Computed values

[SevenNet-l3i5 (machine-learned potential)] YAuSn2S4 [P2/m, No. 10]: frequency of the lowest Γ-point optical mode (negative values denote imaginary frequencies) = -90.85 1/cm
[HISS] MnSe (manganese selenide) [P63/mmc, No. 194], moments aligned ↑↑↓↓: maximum atom-resolved spin moment = 4.390 μB
[MACE-MPA-0 (machine-learned potential)] Sc2ZrTiCo4 [P4/mmm]: frequency of the lowest Γ-point optical mode (negative values denote imaginary frequencies) = 107.7 1/cm
[DFT-PBEsol] HfRuGe [Pnma, No. 62]: DOS near EF (about ±0.4 eV) = 0.459 states/eV per atom
[DD-r2SCANH] Na6Si2O7 [P2/c], +2% biaxial strain in the (001) plane: calculated VBM–CBM gap = 7.41 eV
[HSE06+D3(BJ)] SbO2IF8 [P21/c, No. 14], at 2 GPa: frequency of the lowest Γ-point optical mode (negative values denote imaginary frequencies) = 44.68 1/cm
[PET-OMat-S (machine-learned potential)] TaV3Ni4 [Pmm2]: atomic volume = 12.7 Å^3/atom
[HSE12s] Mn2GeSe4 [I-42m, No. 121]: magnetic moment = 0.00 μ_B/atom
[DFT-HSE06] Ru4NiAl5 [C2/m, No. 12], -3% [010] uniaxial strain: calculated VBM–CBM gap = 0.00 eV
[HSE06+D3(BJ)] C8H6Cl4 [P-1], on the lattice of C8H6Br4 (remark: doubtful): hole effective mass (harmonic mean over directions) = 3.714 mₑ
[DFT-r2SCAN] high-pressure orthorhombic iron tetraphosphide: heat of formation = -0.33 eV atom⁻¹
[DFT-PBEsol] Fe2InSi [P4/mmm, No. 123]: magnetic moment = 0.35 μ_B/atom
[evGW0@r2SCAN] SrAg2Te2 [P-3m1, No. 164]: calculated lowest direct band-gap energy E_dir = 1.816 eV
[SCAN+rVV10] ScBiS3 [R3c], +2% biaxial strain in the (0001) plane, other dimensions held: hole effective mass (harmonic mean over directions) = 1.022 mₑ
[QSGW] hexagonal lithium peroxide [P63/mmc, No. 194], biaxially strained by -3% in the (10-10) plane: calculated VBM–CBM gap = 7.65 eV [experiment: unstrained LiO (P63/mmc): optical gap 3.0 eV (powder, 295 K, UV/Vis diffuse reflectance)]
[DFT-r2SCAN] Ca2Ir4ZnSi3 [P-4m2, No. 115]: DOS near EF (about ±0.2 eV) = 0.299 states/eV per atom, Hill-averaged shear modulus GH = 58.79 GPa, Hill-averaged Young's modulus = 157.3 GPa, elastic stiffness coefficient c11 = 244.8 GPa, elastic stiffness coefficient c12 = 110.0 GPa, elastic stiffness coefficient c13 = 129.4 GPa